First-principles data

Ba3La (space group Pm-3m)
functional: LDA
theoretical band gap: 0.0 eV

beta-Sn (space group I41/amd), -1% biaxial strain in the (110) plane
functional: r2SCAN
remark: without LO-TO splitting
highest zone-center phonon: 129 cm⁻¹
experiment: unstrained Sn (beta-Sn, body-centred tetragonal, I41/amd): highest zone-centre phonon 125.1 cm⁻¹ (300 K, Raman scattering)

MnInNO (space group Pmc21)
functional: MACE-MPA-0 (machine-learned potential)
remark: not the ground state
lowest optical phonon at the zone centre (negative if imaginary): 69.92 cm⁻¹

BeZn2OTe2 (space group P63mc)
functional: MACE-MPA-0 (machine-learned potential)
volume: 22 Å³ per atom